Calculated properties

ordered GaP0.5Sb0.5 (P-4m2) by PBE0 -> computed band gap 1.4 eV
RuCoNi2 intermetallic (R3m) by MACE-MPA-0 (machine-learned potential) -> elastic stiffness c11 382.4 GPa, elastic stiffness c12 181.5 GPa, elastic stiffness c13 113.0 GPa, elastic stiffness c33 458.9 GPa, elastic stiffness c44 35.52 GPa
ordered Zn0.25Cd0.75O (P-43m) by r²SCAN -> formation enthalpy -1.3 eV per atom
FeMnCuNi intermetallic (Pmmm) by MACE-MPA-0 (machine-learned potential) (remark: not the ground state) -> formation enthalpy 0.1 eV per atom
I3NNa6 (Fm-3m) by optB88-vdW -> hole eff. mass (directional harmonic avg.) 3.770 m_e
ordered Rb0.5Na0.5BiF4 (P2/m) by GGA-PBEsol -> G_VRH 21.08 GPa, polycrystalline Young's modulus (Hill) 55.14 GPa
ordered In0.5Ga0.5P0.5Sb0.5 (P3m1), +1% isotropic strain within the (0001) plane by GGA-PBE (remark: without LO-TO splitting) -> top zone-centre optical mode 292 cm^-1
MnFe2PdNi12 intermetallic (R-3m) by optB88-vdW (remark: doubtful: it includes the strain energy of another functional's geometry) -> formation enthalpy 0.0 eV per atom
Sn5CuO6 (tin copper oxide) (Pm) by PBE+D3(BJ) -> density of states within about 0.4 eV of the Fermi energy 0.179 states/eV per atom
CN3Zr4 (Pm-3m), -2.4% isotropic strain within the (001) plane by PET-MAD-S 1.6 (machine-learned potential) -> energy difference ΔE with respect to the unstrained lattice 25.88 meV atom⁻¹, mean in-plane normal stress in the tension-positive convention -15.02 GPa
PtFeCo3Ni3 intermetallic (P4mm), -1.5% isotropic strain within the (001) plane by PET-OMat-S (machine-learned potential) -> energy difference ΔE with respect to the unstrained lattice 4.305 meV atom⁻¹, mean in-plane normal stress in the tension-positive convention -4.106 GPa
ordered Na0.5Li0.5TaO3 (R32) by r²SCAN -> computed band gap 3.5 eV
Pb4SSe4Zn (I4mm) by PET-MAD-S 1.6 (machine-learned potential) -> formation enthalpy -0.6 eV per atom
LiCaFeF6 (P-31c) by PBE+U -> net spin moment 0.6 μB per atom
NaH4N3C3O4 (P-1) by HSE06@PBE -> computed band gap 6.2 eV [experimental value: optical gap 5.06 eV (powder, UV/Vis absorption edge)]
h-BN (P63/mmc) by r2SCAN+rVV10 -> computed band gap 4.1 eV [experimental value: band gap 5.8 eV (hexagonal, 298 K)]
NbWMo2S8 (Pmm2), -3% uniaxial strain along [100], other dimensions held by PBE+D3(BJ) (remark: doubtful) -> density of states within about 0.4 eV of the Fermi energy 0.235 states/eV per atom
ordered InTe0.6S0.4 (I4/mmm) by GGA-PBEsol -> cell volume per atom 27 A^3/atom
ordered CuIn0.25Ga0.75O2 (P-3m1), +1% isotropic strain within the (10-10) plane by optB88-vdW (remark: doubtful) -> hole eff. mass (directional harmonic avg.) 1.805 m_e
HfVN2 (hafnium vanadium nitride) (P-6m2) by GGA-PBE -> density 10.39 g cm⁻³, average nearest-neighbour interatomic distance 2.152 Å, unit-cell edge length a 2.976 Å, unit cell dimension c 5.366 Å, average nearest-neighbor distance at the 6-coordinate V site 2.123 Å
ordered Si0.5Ge0.5 (P3m1), (0001)-plane biaxial strain: +1.6%, cell clamped out of plane by PET-OMAD-S (machine-learned potential) -> energy difference ΔE with respect to the unstrained lattice 6.268 meV atom⁻¹, mean in-plane normal stress in the tension-positive convention 2.846 GPa
SrMgH4 (Cmc21), at 2 GPa by GGA-PBE -> cell volume per atom 12 A^3/atom
AlBNSb (P-6m2) by PET-OMAD-S+D3(BJ) (machine-learned potential) -> cell volume per atom 15 A^3/atom
3C-CSi, ε_[110] = +2%, uniaxial by vdW-DF-cx -> cell volume per atom 11 A^3/atom [experimental value: unstrained CSi (F-43m): volume 10.35 Å³/atom (diffraction)]